Computed values

## CdGa2SnO6 [#164]
PBE+D3(BJ) results
mean atomic volume: 12.5 A^3/atom

## rock-salt ZrN [Fm-3m]
LDA results
mean atomic volume: 11.6 A^3/atom
expt.: volume = 11.99 Å³/atom (diffraction)

## MoSi4C5 [#156], +2.4% uniaxial strain along [11-20]
GFN1-xTB (tight binding) results
mean atomic volume: 12.0 A^3/atom

## AgCuCl2 [#160], at 6 GPa
PBEsol results
mean atomic volume: 18.7 A^3/atom